DFT results

α-quartz beryllium difluoride(0001) surface in P3121, No. 152 (10.4 Å film) was studied in PBE0@PBE, where its calculated smallest valence-to-conduction band gap at the same k-point equals 10.22 eV. Within DFT-PBE, antiperovskite Mn3GaC is found to have a cell volume per atom of 11.1 A^3/atom. In the lab, it shows a volume of 11.83 Å³/atom (diffraction). Within DFT (LDA), CsCl-type cobalt monosilicide(110) surface (7.8 Å film) (remark: doubtful) is found to have a work function Φ of 5.08 eV. In the lab, CoSi (P213) shows a work function of 4.87 eV (polycrystal). Within DFT-PBEsol, a neutral Ni vacancy in WNi in P4/mmm (32-atom cell) is found to have an average nearest-neighbor outward relaxation at the defect site of -0.009 angstrom and a max. displacement of host atoms of 0.096 angstrom. Within DFT-PBEsol, In1 N5 Sc2 Y2 in R-3m, No. 166 is found to have a ΔHf of -1.53 eV atom⁻¹. Within DFT-PBEsol, a film, in (100) orientation, of Mo1 Ta1 W1 (about 8 Å thick (on the ordered crystal's own axes), with Re for the outermost Mo) is found to have an average nearest-neighbour interatomic distance of 2.600 angstrom, a thickness between the outermost atoms of 6.359 angstrom and a dNN between a substituted site and the rest of the film of 2.523 angstrom. Within DFT-PBE, the (11-20) surface of SrAl2Si2 in P-3m1 (8.4 Å film) is found to have an E_vac − E_CBM of 3.21 eV. Within DFT-PBEsol, Al1 Co1 Ni1 Ru1(110) surface in F-43m, No. 216 (8.1 Å film) is found to have an average nearest-neighbour interatomic distance of 2.452 angstrom, an extent of the slab's atomic coordinates along the surface normal of 6.761 angstrom and a shortest interatomic distance of 2.410 angstrom. Within GLLB-SC, a freestanding sheet of S1 Se1 Zr1 in P3m1, No. 156 (2 layers) is found to have an electron band mass of 0.46 m0. A freestanding sheet of Br4 Co1 Zn1 was studied in DFT-HSE06, where its magnetization M equals 0.50 μB per atom. A Hf dopant on a Ta site (Hf_Ta) (site 2 of 2) in Lu1 O8 Ta2 Y1 in P2, No. 3 (1 in 4) was studied in DFT-r2SCAN, where its a equals 5.128 angstrom, its lattice constant b equals 5.404 angstrom, its lattice constant c equals 5.281 angstrom, its average distance from the dopant site to its 6 nearest neighbors equals 2.096 angstrom and its ΔV/V (per-atom volumes) equals 0.015 %. Within DFT-PBE, Al6 P1 Sb5 in Cm, No. 8 is found to have an electron band mass of 0.12 m0.